DFT results

With DFT-PBEsol, we obtain for AgIr3V2 in P4/mmm a density of states within about 0.2 eV of the Fermi level of 1.071 states/eV per atom.
With WC, we obtain for Ga2InAgLa in Imm2 (lattice fixed to that of LaCuInGa2) a density of states within about 0.2 eV of the Fermi level of 0.302 states/eV per atom.
With DFT-r2SCAN, we obtain for NiCo2Ta in I-4m2 ([100], [001] shear strain component = +1.5%) a density of states within about 0.2 eV of the Fermi level of 0.501 states/eV per atom, a mean Fermi velocity of 3.761 10⁵ m/s, a spin polarisation near the Fermi level of -33.92 %, a largest spin moment on one atom of 1.411 μB, an energy relative to the unstrained cell of 1.262 meV/atom and a shear stress of 2.215 GPa.
With PBEsol+U, we obtain for ZnAgGd2 in P4/mmm ((001) plane strained biaxially by +2%) a density of states within about 0.2 eV of the Fermi level of 0.722 states/eV per atom, a mean Fermi velocity of 3.685 10⁵ m/s, a spin polarisation near the Fermi level of 25.84 % and a largest spin moment on one atom of 7.025 μB.
With LAK, we obtain for Ta4AlGa in Cmmm a density of states within about 0.2 eV of the Fermi level of 0.895 states/eV per atom.
With DFT-HSE06, we obtain for ordered ScTe0.5Se0.5 in P4/mmm a density of states within about 0.2 eV of the Fermi level of 0.490 states/eV per atom and a mean Fermi velocity of 7.477 10⁵ m/s.
Calculations on anti-CdI2-type Ti2O in P-3m1 (+1% uniaxial strain along [0001], other dimensions held) with DFT-PBEsol yield a density of states within about 0.2 eV of the Fermi level of 0.372 states/eV per atom, a mean Fermi velocity of 3.681 10⁵ m/s, an energy relative to the unstrained cell of 1.246 meV/atom and a uniaxial stress, positive in tension of 3.562 GPa.
Calculations on Pd4NiCuSn2 in Pmmm (+1.5% shear strain between [010] and [001]) with MS-PBEl yield a density of states within about 0.2 eV of the Fermi level of 0.382 states/eV per atom.
Calculations on Ni2In in Cmcm (+3% uniaxial strain along [100], other dimensions held) with DFT (LDA) yield a density of states within about 0.2 eV of the Fermi level of 0.742 states/eV per atom.
With DFT-r2SCAN, we obtain for Fe2ZrB4 in Immm a density of states within about 0.2 eV of the Fermi level of 0.587 states/eV per atom, a spin polarisation near the Fermi level of -61.21 % and a largest spin moment on one atom of 1.670 μB.
With DFT-HSE06, we obtain for Mg2Sc6O in Fm-3m (-3.6% biaxial strain in the (001) plane, other dimensions held) a density of states within about 0.2 eV of the Fermi level of 0.680 states/eV per atom, an energy relative to the unstrained cell of 27.52 meV/atom and a mean in-plane stress, positive in tension of -6.396 GPa.
Calculations on Au3Mn5 in P4/mmm with DFT-PBEsol (remark: not the ground state) yield a density of states within about 0.2 eV of the Fermi level of 0.755 states/eV per atom, a spin polarisation near the Fermi level of 2.61 %, a shear modulus (Hill average) of 54.98 GPa, a Young's modulus (Hill average) of 145.8 GPa, an elastic constant C11 of 202.5 GPa and an elastic constant C12 of 87.97 GPa.
Calculations on PdMn in P4/mmm (+3% (001) biaxial strain, out-of-plane dimension fixed) with DFT-r2SCAN (remark: not the ground state) yield a density of states within about 0.2 eV of the Fermi level of 0.486 states/eV per atom, a mean Fermi velocity of 6.282 10⁵ m/s, a spin polarisation near the Fermi level of -36.03 %, a largest spin moment on one atom of 4.194 μB, an energy relative to the unstrained cell of 24.15 meV/atom and a mean in-plane stress, positive in tension of 7.346 GPa. Measurements on unstrained PdMn (CuAuI type, P4/mmm) find an ordered moment of 4.4 μB (for Mn, 298 K, neutron diffraction).
With r2SCAN-L, we obtain for A15 IrTi3 (uniaxially strained by +2.25% along [110], zero transverse strain) (remark: doubtful: the cells may differ in a second way, such as a distortion that only some of them made, so their differences needn't come from the stated change) a density of states within about 0.2 eV of the Fermi level of 1.355 states/eV per atom.
With DFT (LDA), we obtain for SnHfS4 in C2/m ((100) plane strained biaxially by -3%) a density of states within about 0.2 eV of the Fermi level of 0.095 states/eV per atom.
With DFT-r2SCAN, we obtain for Al3Ru2 in I4/mmm ((001) plane strained biaxially by -1%) a density of states within about 0.2 eV of the Fermi level of 0.243 states/eV per atom, an energy relative to the unstrained cell of 3.484 meV/atom and a mean in-plane stress, positive in tension of -4.037 GPa.
Calculations on Fe4Ti3Mg in R-3m with rMS-RPBEl (remark: doubtful) yield a density of states within about 0.2 eV of the Fermi level of 0.917 states/eV per atom, a spin polarisation near the Fermi level of -27.15 % and a largest spin moment on one atom of 1.914 μB.
With DFT-r2SCAN, we obtain for CoMnS2 in P-4m2 a density of states within about 0.2 eV of the Fermi level of 0.582 states/eV per atom and a mean Fermi velocity of 2.397 10⁵ m/s.
Calculations on Zn2Cr4CAs in P-3m1 with WC yield a density of states within about 0.2 eV of the Fermi level of 1.058 states/eV per atom and a largest spin moment on one atom of 0.000 μB.
With SOGGA, we obtain for Mn3Ge in P6_3/mmc (16 GPa) a density of states within about 0.2 eV of the Fermi level of 1.332 states/eV per atom, a spin polarisation near the Fermi level of 52.57 % and a largest spin moment on one atom of 1.283 μB. In the lab, Mn3Ge (hexagonal, breathing kagome, P63/mmc) at ambient pressure shows an ordered moment of 2.2 μB (for Mn, 10 K, polarized neutron diffraction).
Calculations on Nb8Re in I4/mmm (at 12 GPa) with GAM yield a density of states within about 0.2 eV of the Fermi level of 1.088 states/eV per atom.
Calculations on VTiSi in P4/nmm with LAK yield a density of states within about 0.2 eV of the Fermi level of 0.527 states/eV per atom.
Calculations on GaAu3Ca2 in R-3m (lattice fixed to that of Ca2Pd3Ga) with DFT-PBEsol yield a density of states within about 0.2 eV of the Fermi level of 0.427 states/eV per atom, a shear modulus (Hill average) of 44.08 GPa, a Young's modulus (Hill average) of 119.4 GPa, an elastic constant C11 of 188.3 GPa, an elastic constant C12 of 98.44 GPa and an elastic constant C13 of 112.2 GPa.
With HSE12s, we obtain for TaZrSr2O6 in Fm-3m (uniaxially strained by -1.5% along [110], zero transverse strain) a density of states within about 0.2 eV of the Fermi level of 0.178 states/eV per atom.